According to DD-r2SCANH, monoclinic CdN<sub>6</sub> (C2) (uniaxial [100] strain of +1.2%) has a calculated band gap of 4.85 eV.
According to r2SCAN, Cu3SbS4 (I-42m) (on the lattice of Cu3SbSe4) has a calculated band gap of 0.00 eV. Experimentally, unstrained Cu3SbS4 (famatinite, I-42m) has a band gap of 0.74 eV (298 K).
At the BEEF-vdW level, tetragonal AlB<sub>4</sub>N<sub>5</sub> (I-4) (pressure: 2 GPa) shows a calculated band gap of 4.27 eV.
According to optB88-vdW, tetragonal RuSn<sub>2</sub> (I4/mcm) (+1% isotropic strain within the (110) plane) has a calculated band gap of 0.00 eV.
According to DD-r2SCANH, tetragonal SrZnW<sub>2</sub>O<sub>8</sub> (I-4) has a calculated band gap of 5.31 eV.
At the HSEsol level, orthorhombic ZrPt<sub>2</sub> (Immm) shows a calculated band gap of 0.00 eV.
According to PBEsol+DMFT, hexagonal TaW<sub>2</sub>MoP<sub>4</sub> (P-6m2) has a calculated band gap of 0.00 eV.
At the revPBE0 level, trigonal KYS<sub>2</sub> (P-3m1) (fixed KBiS<sub>2</sub> cell) shows a calculated band gap of 4.33 eV. In experiments on KYS2 (R-3m), the band gap is 4.01 eV (doped, band edge in photoluminescence excitation).
At the HSE06 level, Ni3Sn-type Mn<sub>3</sub>Sn shows a calculated band gap of 0.00 eV. In the lab, it shows a band gap of 0 eV (a metal, no gap).
At the HSE06 level, rhombohedral Na<sub>3</sub>TeO<sub>3</sub>F<sub>3</sub> (R3) shows a calculated band gap of 4.65 eV.
According to r2SCAN+rVV10, tetragonal MnGaGe (P4/nmm) (-3.6% isotropic strain within the (100) plane) has a calculated band gap of 0.00 eV.
According to PBEsol, monoclinic Ta<sub>2</sub>W<sub>2</sub>Nb (C2/m) has a calculated band gap of 0.00 eV.